Calculated properties

Q: What does PBE+U give for Cs2VOF5 (Cmcm)?
A: The unit-cell parameter a is 9.207 angstrom, the b is 9.356 angstrom and the lattice constant c is 9.042 angstrom.

Q: What does GGA-PBE give for SnGe (F-43m)?
A: The unit-cell parameter a is 6.221 angstrom, the crystallographic density Dx is 5.278 g cm⁻³, the average nearest-neighbor distance is 2.694 angstrom, the smallest first-neighbour distance of germanium is 2.694 angstrom and the distance from Ge to its farthest first-shell neighbor is 2.694 angstrom.

Q: What does PBE+U give for potassium lithium iron fluoride (K3LiFe2F9) (P4/mmm)?
A: The unit-cell parameter a is 4.068 angstrom and the lattice constant c is 13.20 angstrom.

Task: estimate the LDA result for GeSiN2O (Cm).
Answer: unit-cell parameter a 5.600 angstrom, b 9.042 angstrom, lattice constant c 4.960 angstrom, crystallographic density Dx 3.828 g cm⁻³, average nearest-neighbor distance 1.700 angstrom and β (conventional cell) 90.50 deg

Q: What does GGA-PBE give for TmFe2SiC (Cmcm)?
A: The unit-cell parameter a is 3.700 angstrom, the b is 10.39 angstrom and the lattice constant c is 6.687 angstrom.

Task: estimate the GGA-PBE result for calcium cobalt palladium arsenide (Ca2CoPd2As4) (I4/mmm).
Answer: unit-cell parameter a 4.191 angstrom and lattice constant c 39.21 angstrom

Q: What does GGA-PBEsol give for Ga6AlP3As4 (R3m) (uniaxial [11-20] strain of -1.5%)?
A: The unit-cell parameter a is 3.935 angstrom, the lattice constant c is 67.68 angstrom, the crystallographic density Dx is 4.645 g cm⁻³, the average nearest-neighbor distance is 2.388 angstrom, the smallest first-neighbour distance of gallium is 2.353 angstrom and the distance from Ga to its farthest first-shell neighbor is 2.448 angstrom.

Q: What does r²SCAN give for RuIr5 intermetallic (C2/m) (uniaxial [001] strain of -3.6%)?
A: The unit-cell parameter a is 4.686 angstrom, the b is 8.228 angstrom, the lattice constant c is 4.525 angstrom, the crystallographic density Dx is 21.29 g cm⁻³, the average nearest-neighbor distance is 2.640 angstrom and the smallest first-neighbour distance of ruthenium is 2.638 angstrom.

Q: What does GGA-PBEsol give for PbZrO3 (P4mm)?
A: The unit-cell parameter a is 4.115 angstrom, the lattice constant c is 4.253 angstrom, the crystallographic density Dx is 7.989 g cm⁻³, the average nearest-neighbor distance is 2.132 angstrom and the minimum nearest-neighbour distance for Pb is 2.552 angstrom.
In the lab, PbZrO3 (Pbam) shows a density of 8.3 g/cm³.

Q: What does r²SCAN give for ThCr2Si2-type BaRh2As2 (I4/mmm)?
A: The unit-cell parameter a is 4.053 angstrom, the lattice constant c is 13.03 angstrom, the crystallographic density Dx is 7.648 g cm⁻³, the average nearest-neighbor distance is 2.644 angstrom, the smallest first-neighbour distance of arsenic is 2.447 angstrom and the distance from As to its farthest first-shell neighbor is 2.447 angstrom.
In experiments on it, a = 4.053, c = 12.77 Å (tetragonal ThCr2Si2 type, single crystal X-ray diffraction).

Q: What does GGA-PBE give for CuGaSi (P4/nmm) (-4.5% biaxial strain in the (001) plane)?
A: The unit-cell parameter a is 4.030 angstrom, the lattice constant c is 5.886 angstrom, the crystallographic density Dx is 5.604 g cm⁻³, the average nearest-neighbor distance is 2.471 angstrom, the smallest first-neighbour distance of silicon is 2.419 angstrom and the distance from Si to its farthest first-shell neighbor is 2.577 angstrom.

Task: estimate the GGA-PBE result for Hg5Zn3S7Se (P3m1) (-0.5% biaxial strain in the (11-20) plane).
Answer: unit-cell parameter a 4.088 angstrom, lattice constant c 27.13 angstrom, crystallographic density Dx 6.320 g cm⁻³, average nearest-neighbor distance 2.481 angstrom, smallest first-neighbour distance of sulfur 2.344 angstrom and distance from S to its farthest first-shell neighbor 2.577 angstrom

Task: estimate the GGA-PBE result for Ga2SbAs (P3m1).
Answer: unit-cell parameter a 4.239 angstrom, lattice constant c 20.73 angstrom, crystallographic density Dx 5.191 g cm⁻³, average nearest-neighbor distance 2.557 angstrom, smallest first-neighbour distance of antimony 2.633 angstrom and distance from Sb to its farthest first-shell neighbor 2.699 angstrom

Task: estimate the GGA-PBEsol result for half-Heusler NbCoSn.
Answer: unit-cell parameter a 5.891 angstrom, crystallographic density Dx 8.790 g cm⁻³, average nearest-neighbor distance 2.551 angstrom, smallest first-neighbour distance of cobalt 2.551 angstrom and distance from Co to its farthest first-shell neighbor 2.551 angstrom
In experiments on it, a = 5.947 Å (MgAgAs type, powder) and the density is 8.54 g/cm³ (MgAgAs type, X-ray density).

Q: What does GGA-PBE give for Cd2AsCl (P3m1)?
A: The unit-cell parameter a is 4.508 angstrom, the lattice constant c is 7.050 angstrom, the crystallographic density Dx is 4.486 g cm⁻³, the average nearest-neighbor distance is 2.649 angstrom, the smallest first-neighbour distance of cadmium is 2.571 angstrom and the distance from Cd to its farthest first-shell neighbor is 2.839 angstrom.

Task: estimate the r²SCAN result for Cd7Sn (P4/mmm).
Answer: unit-cell parameter a 4.471 angstrom, lattice constant c 8.995 angstrom, crystallographic density Dx 8.361 g cm⁻³, average nearest-neighbor distance 3.123 angstrom, smallest first-neighbour distance of tin 3.162 angstrom and distance from Sn to its farthest first-shell neighbor 3.233 angstrom